Calculated properties

When FeRuS$_{4}$ (P2/m, no. 10) ((010) plane strained biaxially by +1.5%, remaining dimensions unchanged) is calculated with DFT (PBE), the calculated minimum direct energy gap is 1.012 eV.

When CdSnO$_{3}$ (cadmium metastannate) (R32, no. 155) is calculated with HSE06@PBE, the calculated minimum direct energy gap is 2.136 eV. When CdSnO3 (Pnma) is measured, the band gap is 3.0 eV (powder).

We ran revTPSS on CaTiO3 (Pm-3m) (on the lattice of CaSnO3) and found that its calculated minimum direct energy gap is 2.220 eV. As measured, unstrained CaTiO3 (orthorhombic perovskite, Pnma) has a smallest direct gap of 3.5 eV (Gamma-Gamma, approximate).

We ran HSE06@PBE on Te$_{2}$MoO$_{9}$ (P$\bar{3}$m1, no. 164) (under 5 GPa) and found that its calculated minimum direct energy gap is 2.402 eV.